Simulation summary

When YLaS2 [R-3m] is calculated with r2SCAN meta-GGA, the net magnetic moment is 0.00 μB per atom.
When the (001) surface of Th2TlC2Te2 [C2/m] (another cut) is calculated with r²SCAN+rVV10, the surface energy is 0.61 J/m².
When MnThGe [P4/nmm] is calculated with DFT (PBE), the density is 9.57 g/cm³, the energy above competing phases is 74 meV/atom, the cohesive energy is 5.09 eV/atom and the states at Fermi level is 0.64 per eV per atom.
When 400 °C-annealed GaAs with a GaSb content of 8% and zinc doping of 10^19.35 cm⁻³ (growth conditions: 500 °C, anion share 0.6, 10^−1 bar hydrogen) is calculated with HSE (33% exact exchange) defect and phase energies with PBEsol corrections in mass action, the supersaturation is -0.0243 eV.
When ZnCdBaO3 [Imm2] is calculated with r2SCAN meta-GGA, the volume is 14.8 Å³ per atom.
We ran VASP (PBE+U) on Ag(100)|NiO|NiO at −0.7% strain and found that its work function is 3.51 eV, its ordering energy is 45.2 meV and its work of separation is 0.422 J/m².
When VZrAs [I4/mmm] is calculated with r2SCAN meta-GGA, the net magnetic moment is 0.00 μB per atom.
When RhSbS [P213] is calculated with r²SCAN+rVV10, the density is 7.71 g/cm³, the energy above competing phases is -135 meV/atom and the cohesive energy is 4.59 eV/atom. Measurements on it find a density of 7.79 g/cm³ (pyrite type, 298 K, ordered, X-ray density).
We ran r2SCAN meta-GGA on Rh3PrB2 [P6/mmm] and found that its volume is 13.6 Å³ per atom. Measurements on Rh3PrB2 (P6/mmm) find a volume of 13.37 Å³/atom (diffraction).
When a (10-12)-oriented AgSrAs surface [P63/mmc] is calculated with r²SCAN+rVV10, the surface energy is 0.90 J/m².
When Be-doped 4H-SiC (N_Be = 10^18 cm⁻³, T_growth = 1925 °C, anion share = 1) is calculated with HSE06 with charged-cell correction, the acceptor level is 0.377 eV.
When SnS:Na ([Na] = 10^18.46 cm⁻³, growth temperature 340 °C, anion share 1) is calculated with HSE (33% exact exchange) defect energies in mass action (remark: an upper limit), the log10 of the compensating charge per cm³ is 12.